DFT results

Task: estimate the PBEsol result for WVZrC2 in R3m.
Answer: lattice parameter along the a axis 3.092 Å, unit cell dimension c 21.73 Å, density 9.690 g/cm^3, mean NN distance 2.124 Å and shortest interatomic contact 2.080 Å

Task: estimate the PBE result for Al2Y2GeSi in C2/m.
Answer: lattice parameter along the a axis 15.50 Å, length of lattice vector b 4.036 Å, unit cell dimension c 10.40 Å and cell angle beta (conventional cell) 132.1 °

Q: What does PBEsol give for Nb at the Zr position in Zr2N in P4_2/mnm (6.25% Nb-doped)?
A: The lattice parameter along the a axis is 5.351 Å, the unit cell dimension c is 3.264 Å, the average nearest-neighbor distance at the 3-coordinate dopant site is 2.193 Å and the volumetric strain based on volume per atom is -1.113 %.

Q: What does PBE give for Sn at the Al position (site 2 of 2) in Al2Ga3ScN6 in P3m1 (16.7% Sn-doped)?
A: The lattice parameter along the a axis is 3.258 Å, the unit cell dimension c is 15.92 Å, the average nearest-neighbor distance at the 4-coordinate dopant site is 2.147 Å and the volumetric strain based on volume per atom is 2.870 %.

Q: What does r2SCAN+D3(BJ) give for In substituting for Pt in SnPt2Se6 in P-3m1 (12.5% In)?
A: The lattice parameter along the a axis is 3.778 Å, the unit cell dimension c is 16.64 Å, the average nearest-neighbor distance at the 6-coordinate dopant site is 2.705 Å and the volumetric strain based on volume per atom is 0.477 %.

Q: What does PBEsol give for B at the Ge position in ilmenite-type manganese metagermanate (on 1 of 8 sublattice sites)?
A: The lattice parameter along the a axis is 4.960 Å, the unit cell dimension c is 14.30 Å, the average nearest-neighbor distance at the 6-coordinate dopant site is 2.123 Å and the volumetric strain based on volume per atom is -2.127 %.

Task: estimate the PBEsol result for Hf3Si3N8 in R3.
Answer: lattice parameter along the a axis 9.150 Å, unit cell dimension c 6.675 Å, density 7.532 g/cm^3, mean NN distance 1.803 Å and average nearest-neighbor distance around Hf (CN = 4) 2.083 Å

Q: What does PBEsol give for 1T-lithium titanium disulfide in P-3m1?
A: The lattice parameter along the a axis is 3.383 Å and the unit cell dimension c is 6.156 Å.
Experimentally, it has a = 3.459, c = 6.188 Å (diffraction).

Q: What does PBE give for Zr at the Sc position in cryolite-type ScNa3Cl6 (on 1 of 4 sublattice sites)?
A: The lattice parameter along the a axis is 6.808 Å, the length of lattice vector b is 7.218 Å, the unit cell dimension c is 12.14 Å, the average nearest-neighbor distance at the 6-coordinate dopant site is 2.559 Å and the volumetric strain based on volume per atom is 0.725 %.

Task: estimate the LDA result for antifluorite dipotassium selenide.
Answer: lattice parameter along the a axis 7.466 Å
Measurements on K2Se (Fm-3m) find a = 7.676 Å (antifluorite).

Q: What does PBE give for Y at the Ca position in calcia (CaO) in I4/mmm (+3% biaxial strain in the (001) plane, 1/16 doping)?
A: The lattice parameter along the a axis is 3.524 Å, the unit cell dimension c is 4.738 Å, the average nearest-neighbor distance at the 6-coordinate dopant site is 2.363 Å and the volumetric strain based on volume per atom is -0.251 %.

Q: What does r2SCAN give for HfIn2MgO6 in P-3m1?
A: The lattice parameter along the a axis is 3.481 Å and the unit cell dimension c is 12.07 Å.

Task: estimate the PBEsol result for As at the S position in a sheet of tin(IV) sulfide (SnS2) (on 1 of 24 sublattice sites).
Answer: lattice parameter along the a axis 3.644 Å, height difference Δz between the highest and lowest atoms 3.234 Å, average nearest-neighbor distance at the 3-coordinate dopant site 2.712 Å and per-atom area change ΔA/A0 -0.007 %

Task: estimate the rVV10 result for MoCrW2O12 in Cm.
Answer: lattice parameter along the a axis 7.749 Å, length of lattice vector b 7.346 Å, unit cell dimension c 7.452 Å, density 5.805 g/cm^3, mean NN distance 1.750 Å and cell angle beta (conventional cell) 107.4 °

Q: What does LDA give for Zn2Hg2CdTe5 in Cm?
A: The lattice parameter along the a axis is 14.61 Å, the length of lattice vector b is 4.414 Å and the unit cell dimension c is 10.84 Å.

Q: What does PBEsol give for Ge at the Si position in B31 nickel monosilicide (12.5% Ge-doped)?
A: The lattice parameter along the a axis is 5.156 Å, the length of lattice vector b is 3.341 Å, the unit cell dimension c is 5.566 Å, the average nearest-neighbor distance at the 8-coordinate dopant site is 2.462 Å and the volumetric strain based on volume per atom is 1.440 %.

Q: What does rev-vdW-DF2 give for WMoS4 in P-6m2 (biaxially strained by -1% in the (0001) plane)?
A: The lattice parameter along the a axis is 3.119 Å and the unit cell dimension c is 12.46 Å.

Q: What does r2SCAN give for CaF2 in Fm-3m?
A: The lattice parameter along the a axis is 5.451 Å, the density is 3.202 g/cm^3, the mean NN distance is 2.360 Å and the average nearest-neighbor distance around Ca (CN = 8) is 2.360 Å.
In experiments on it, a = 5.462 Å (X-ray powder diffraction standard) and the density is 3.18 g/cm³ (natural).

Task: estimate the PBEsol result for Pd on a lattice site in fcc cobalt metal (on 1 of 27 sublattice sites).
Answer: lattice parameter along the a axis 3.485 Å, average nearest-neighbor distance at the 12-coordinate dopant site 2.512 Å and volumetric strain based on volume per atom 1.721 %

Task: estimate the r2SCAN result for Mg at the Zn position in Cd3ZnO4 in P-43m (on 1 of 4 sublattice sites).
Answer: lattice parameter along the a axis 4.954 Å, average nearest-neighbor distance at the 4-coordinate dopant site 1.977 Å and volumetric strain based on volume per atom -0.011 %

Q: What does PBEsol give for Hf2N2S in P6_3/mmc?
A: The lattice parameter along the a axis is 3.557 Å and the unit cell dimension c is 12.63 Å.

Task: estimate the PBE+D3(BJ) result for Sb substituting for Mo (site 2 of 2) in TiMo2NbS8 in P3m1 (1 in 6).
Answer: lattice parameter along the a axis 3.272 Å, unit cell dimension c 23.73 Å, average nearest-neighbor distance at the 6-coordinate dopant site 2.610 Å and volumetric strain based on volume per atom 2.910 %

Q: What does r2SCAN+D3(BJ) give for Si at the Ga position in beta-gallium(II) selenide in P6_3/mmc (on 1 of 16 sublattice sites)?
A: The lattice parameter along the a axis is 3.762 Å, the unit cell dimension c is 16.03 Å, the average nearest-neighbor distance at the 4-coordinate dopant site is 2.377 Å and the volumetric strain based on volume per atom is -0.640 %.

Q: What does PBE give for Hf substituting for Ta in AlB2-type TaB2 in P6/mmm (under +0.75% of biaxial strain in the (0001) plane, 1 in 8)?
A: The lattice parameter along the a axis is 3.121 Å, the unit cell dimension c is 3.332 Å, the average nearest-neighbor distance at the 12-coordinate dopant site is 2.464 Å and the volumetric strain based on volume per atom is 0.567 %.